TiTaWRu (P4mm, #99) was studied in PBEsol (remark: without LO-TO splitting), where its top optical phonon equals 311 cm⁻¹.
Within r²SCAN+D3(BJ), V<sub>5</sub>Si (100) (Cmmm, #65) (film thickness 4.1 Å) is found to have a surface energy of 3.01 J/m².
MgVN<sub>2</sub> (11-20) (R-3m, #166) (film thickness 4.3 Å) was studied in r2SCAN, where its ionization potential equals 3.83 eV.
Within r2SCAN, Sc<sub>2</sub>Zr<sub>2</sub>Ag (I4/mmm, #139) is found to have a density of states within about 0.2 eV of the Fermi level of 1.207 states/eV per atom.
Within r2SCAN, Fe<sub>5</sub>Pt<sub>4</sub>Pd (110) (P2/m, #10) (film thickness 9.2 Å) (remark: doubtful: the cells may differ in a second way, such as a distortion that only some of them made, so their differences needn't come from the stated change) is found to have a work function of 4.53 eV.
PdNi2B (Cmcm) was studied in optB88-vdW (remark: doubtful: it includes the strain energy of another functional's geometry), where its energy of formation equals -0.20 eV per atom.
Within LDA, NbMoN<sub>2</sub> (P-31m, #162) (remark: doubtful: it includes the strain energy of another functional's geometry) is found to have an energy of mixing from MoN and NbN in the P63/mmc structure of -15.28 meV/atom.
Ti<sub>4</sub>MoIr<sub>5</sub> (101) (P4/mmm, #123) (film thickness 8.5 Å) was studied in HSE06, where its work function equals 3.80 eV.
Within r2SCAN, 3R-AgInO<sub>2</sub> is found to have a lattice constant a of 3.290 Å, a lattice constant c of 18.96 Å, a density of 7.138 g/cm³, a mean distance to the nearest neighbour of 2.108 Å and a shortest distance between two atoms of 2.082 Å. Experiment gives it a = 3.276, c = 18.875 Å (3-layer polytype, powder X-ray diffraction).
Within PBEsol, a substitutional carbon impurity at the nitrogen site (C<sub>N</sub>) (next to 1 Ti and 5 Zr) in ordered Zr<sub>0.75</sub>Ti<sub>0.25</sub>N (I4/mmm, #139) (1 out of 16) is found to have a density of states within about 0.4 eV of the Fermi level of 0.373 states/eV per atom.
Within optB86b-vdW, PtPd<sub>5</sub> (010) (C2/m, #12) (film thickness 8.2 Å) is found to have a calculated band gap of 0.00 eV.
Within PBEsol, a neutral ruthenium-site vacancy (V<sub>Ru</sub>) (6-fold site) in Hf<sub>4</sub>Ru<sub>7</sub>Si<sub>6</sub> (Im-3m, #229) (34-atom supercell, referenced to the pure elements) is found to have a defect formation energy of 4.30 eV.
Within PET-MAD-S 1.6 (machine-learned potential), a neutral zirconium-site vacancy (V<sub>Zr</sub>) in ZrTa<sub>2</sub>Nb<sub>3</sub> (P4/mmm, #123) (24-atom supercell, referenced to the pure elements) is found to have a defect formation energy of 2.97 eV.
The (11-20) surface of KIrF6 (R-3m) (7.6 Å film) was studied in LDA, where its work function equals 7.18 eV.
A substitutional bismuth impurity at the silicon site (Bi<sub>Si</sub>) in C40 CrSi<sub>2</sub> (P6<sub>2</sub>22, #180) (1 out of 18) was studied in PBEsol, where its calculated gap between filled and empty levels equals 0.000 eV.
Within HSE06, a (100) thin film of BaYb<sub>2</sub>NiO<sub>5</sub> (thickness ~7 Å, Pt replacing the outermost Ni atoms) (remark: 4f moments left out) is found to have a largest spin moment on one atom of 1.612 μB.
Pt substituting for Ni in ZrFeNi4 (F-43m) (1 in 16) was studied in r²SCAN+rVV10, where its substitution energy equals -0.63 eV.
CsCl-type LuCd (Pm-3m) was studied in PET-MAD-S 1.6 (machine-learned potential), where its volume equals 24.1 Å³ per atom.
Ti<sub>3</sub>VC<sub>2</sub>N<sub>2</sub> (010) (Cm, #8) (film thickness 4.5 Å) was studied in HISS (remark: doubtful: it includes the strain energy of another functional's geometry), where its surface energy equals 3.51 J/m².
Within PBEsol, Hf substituting for Y in Y6MoO12 (R-3) (1 in 12) (remark: doubtful: two programs disagree under PBEsol) is found to have a substitution energy of 0.14 eV.
Within SCAN0, Ba<sub>2</sub>CaGa<sub>2</sub>P<sub>4</sub> (C2/m, #12) is found to have a calculated band gap of 1.74 eV.
Au<sub>5</sub>Ag<sub>6</sub>Ga (001) (Immm, #71) (film thickness 6.0 Å) was studied in HISS, where its calculated band gap equals 0.00 eV.
The (010) surface of PdZn5 (Cmmm) (5.8 Å film) was studied in r2SCAN, where its surface energy equals 1.24 J/m².
Within r2SCAN, the (001) surface of NbNi4P2 (P42/mnm) (3.5 Å film) is found to have a mean distance to the nearest neighbour of 2.284 Å, a distance between the film's outermost nuclei of 2.014 Å and a shortest distance between two atoms of 2.239 Å.
Within r²SCAN+rVV10, LaCoGe<sub>2</sub>Si (Fmm2, #42) is found to have a density of states within about 0.4 eV of the Fermi level of 0.350 states/eV per atom.
Within HSE06, the (100) surface of CoGe (Pnma) (10.7 Å film) is found to have a calculated band gap of 0.00 eV. In the lab, bulk CoGe (P213) shows a band gap of 0 eV (metallic, no gap).
Within HSE06, a neutral rhodium-site vacancy (V<sub>Rh</sub>) in La<sub>2</sub>Rh<sub>2</sub>Pd<sub>4</sub>B (P4/mmm, #123) (36-atom supercell, referenced to the pure elements) (remark: doubtful: it includes the strain energy of another functional's geometry) is found to have a defect formation energy of 2.08 eV.
A neutral copper-site vacancy (V<sub>Cu</sub>) in ordered Sr<sub>0.5</sub>Ca<sub>0.5</sub>CuP (P-3m1, #164) (24-atom supercell, referenced to the pure elements) was studied in HSE06 (remark: doubtful: it includes the strain energy of another functional's geometry), where its defect formation energy equals 1.04 eV.
A neutral zirconium-site vacancy (V<sub>Zr</sub>) (14-fold site) in Zr<sub>5</sub>AgSn<sub>3</sub> (P6<sub>3</sub>/mcm, #193) (supercell size: 36 atoms) was studied in HSE06, where its density of states within about 0.4 eV of the Fermi level equals 0.587 states/eV per atom.
ordered In<sub>0.75</sub>Ga<sub>0.25</sub>As (Pm-3m, #221) was studied in rSCAN (remark: doubtful: it includes the strain energy of another functional's geometry), where its energy of mixing from InAs and GaAs in the Fm-3m structure equals 29.04 meV/atom.
BaCaZn (P4/nmm) was studied in PBEsol, where its lowest optical phonon at the zone centre (negative if imaginary) equals 33.19 cm⁻¹.
Within r2SCAN, a sheet of HfTe (P4/nmm) (1 layer) is found to have a work function of 3.37 eV.